In₃Ag₃Mg₂ (P6̄m2, #187), -2.4% biaxial strain in the (0001) plane | PET-OMat-S (machine-learned potential) | mean atomic volume 20.5 A^3/atom
B1 HfN | MS2 | mean atomic volume 11.4 A^3/atom; vs observed: volume 11.53 Å³/atom (diffraction)
NiAs-type TiAs | PBEsol | mean atomic volume 17.1 A^3/atom
L21 InCu₂Lu | PBEsol | mean atomic volume 16.7 A^3/atom; vs observed: volume 17.24 Å³/atom (diffraction)
layered hexagonal ScN | PBE | mean atomic volume 13.5 A^3/atom; vs observed: ScN (Fm-3m): volume 11.46 Å³/atom (diffraction)
Al₂SbAs (R3m, #160), -2.4% biaxial strain in the (0001) plane | PBEsol | mean atomic volume 25.1 A^3/atom
SnC8Si (Cm) | r²SCAN | mean atomic volume 8.3 A^3/atom
MoNbO₄ (Cmmm, #65) | PBE+U | mean atomic volume 11.6 A^3/atom
TlCl (Fm3̄m, #225) | r²SCAN | mean atomic volume 33.3 A^3/atom; vs observed: TlCl (Pm-3m): volume 29.68 Å³/atom (diffraction)
Ti₃SnC₂Ge₂ (P3m1, #156) | PET-OMAD-S (machine-learned potential) | mean atomic volume 17.1 A^3/atom
Bi₂Ba₄PN (Amm2, #38) | PBE | mean atomic volume 36.1 A^3/atom
cubic BaZrO3 (Pm-3m), at 5 GPa | PBEsol | mean atomic volume 14.2 A^3/atom; vs observed: BaZrO3 (Pm-3m) at ambient pressure: volume 14.73 Å³/atom (diffraction)
Ge₂BiSbTe₅ (Cm, #8) | CHGNet 0.3.0 (machine-learned potential) | mean atomic volume 32.4 A^3/atom
GaAs (P6₃/mmc, #194), at 8 GPa | PBE | mean atomic volume 18.4 A^3/atom; vs observed: GaAs (F-43m) at ambient pressure: volume 22.59 Å³/atom (diffraction)
SnIn₂ZnO₆ (P6̄m2, #187), at 5 GPa | PBE | mean atomic volume 12.8 A^3/atom
Sn₂AuPd (P3̄m1, #164), -0.75% uniaxial strain along [0001] | PET-OMat-S (machine-learned potential) | mean atomic volume 22.1 A^3/atom